DFT results

[r²SCAN-L] Fe₂GaV (space group P4/mmm): volume per atom = 11.5 Å³ per atom
[SevenNet-0 (machine-learned potential)] SnCs₂BrCl₃I₂ (space group Fmm2), +3% (100) biaxial strain: volume per atom = 41.2 Å³ per atom
[DFT-PBEsol] Au₂MoTa (space group Cmmm): volume per atom = 16.4 Å³ per atom
[PBEsol+U] SrZnO2 (space group R-3m), +2% biaxial strain in the (10-10) plane: volume per atom = 18.5 Å³ per atom [experiment: unstrained SrZnO2 (Pnma): volume 13.90 Å³/atom (diffraction)]
[DFT-PBEsol] Heusler Co₂MnSi (space group Fm3̄m), +1.5% (110) biaxial strain: volume per atom = 11.0 Å³ per atom [experiment: unstrained Co2MnSi (Fm-3m): volume 11.09 Å³/atom (diffraction)]
[DFT-PBEsol] Au₂AgAsS₄ (space group I4̄2m): volume per atom = 21.7 Å³ per atom
[HSEsol] PbBa₂SiSe₆ (space group C2): volume per atom = 30.2 Å³ per atom
[DFT-r2SCAN] Mg₂STe (space group R3m): volume per atom = 27.8 Å³ per atom
[HISS] MoW₂Ta (space group C2/m): volume per atom = 16.1 Å³ per atom
[r²SCAN+D3(BJ)] AsCl2Br (space group P1), at 8 GPa: volume per atom = 22.4 Å³ per atom
[DFT-PBEsol] HgTa₅ (space group P4/mmm): volume per atom = 18.1 Å³ per atom
[DFT-HSE06] alpha-tungsten diphosphide, +3% (100) biaxial strain: volume per atom = 15.1 Å³ per atom [experiment: unstrained WP2 (C2/m): volume 14.60 Å³/atom (diffraction)]
[DFT-HSE06] Sn₅Ge₄Si (space group Imm2), external pressure of 4 GPa: volume per atom = 26.6 Å³ per atom
[DFT-r2SCAN] BiBaK (space group F4̄3m): volume per atom = 48.9 Å³ per atom
[CHGNet 0.3.0 (machine-learned potential)] GaIn₆As₃Sb₄ (space group Cm), external pressure of 1 GPa: volume per atom = 31.3 Å³ per atom
[DFT-r2SCAN] Al₂InP₂Sb (space group I4̄m2): volume per atom = 25.0 Å³ per atom
[Hartree-Fock] ferroelectric sodium nitrite: volume per atom = 13.6 Å³ per atom [experiment: volume 13.83 Å³/atom (diffraction)]
[DFT-r2SCAN] HfScZn2 (space group Fm-3m): volume per atom = 18.0 Å³ per atom
[DFT-r2SCAN] GaNi₂Mo (space group P4/mmm): volume per atom = 12.4 Å³ per atom
[DFT-r2SCAN] BiMg₂N (space group R3̄m): volume per atom = 17.6 Å³ per atom
[DFT-r2SCAN] KCuH2 (space group C2/m): volume per atom = 15.7 Å³ per atom
[SevenNet-0 (machine-learned potential)] V₂TaC₂ (space group R3̄m): volume per atom = 11.3 Å³ per atom
[PBEsol+D3(BJ)] Cd₂Mg₂KSb₃ (space group R3̄m): volume per atom = 28.1 Å³ per atom
[DFT-PBEsol] rutile germanium(IV) oxide (space group P4₂/mnm), under uniaxial strain of +1% in the [001] direction: volume per atom = 9.5 Å³ per atom [experiment: unstrained GeO2 (P42/mnm): volume 9.26 Å³/atom (diffraction)]